DFT results

Formula; Symmetry; System; Functional; Remark; Cell volume per atom [Å³/atom]; measured
SnZn3S2Se2; Cmm2, No. 35; -; r2SCAN meta-GGA; -; 23; -
AgZnAsO4; I-4, No. 82; -; HSE06 hybrid DFT; -; 15; -
CoCu; P3m1, No. 156; -; EAM (force field); -; 12; -
NbPd2; Immm, No. 71; under biaxial strain of -1.2% in the (001) plane; HSE06 hybrid DFT; -; 15; -
NiPdIn2; Pmm2, No. 25; under biaxial strain of +1% in the (001) plane; HSE06 hybrid DFT; -; 17; -
Pd5Ag; C2/m, No. 12; -; HSE06 hybrid DFT; -; 15; -
Tl6WO12; R-3; -; DFT (PBEsol); -; 14; -
MoAu2; Immm, No. 71; -; r2SCAN meta-GGA; -; 17; -
U2PdC2; I4/mmm, No. 139; -; r2SCAN meta-GGA; doubtful; 16; -
RuPtP; F-43m, No. 216; under biaxial strain of -0.5% in the (110) plane; DFT (PBEsol); -; 14; -
TiSe2; R-3m, No. 166; -; DFT-LDA; -; 21; TiSe2 (P-3m1): volume = 21.80 Å³/atom (diffraction)
La2PdAl; P4/mmm; -; DFT (PBEsol); -; 25; -
Sr2Zr2N5; P4/mmm, No. 123; -; MACE-MPA-0 (machine-learned potential); -; 17; -
SnPt2S3Se3; P3m1; -2.4% biaxial strain in the (0001) plane; r2SCAN+D3(BJ)-ATM; -; 21; -
LuFeNO; P4/mmm, No. 123; -; OFR2; -; 12; -
C12H12O4; C2/m, No. 12; -; HSE06+D3(BJ); -; 9; volume = 9.20 Å³/atom (293 K, diffraction)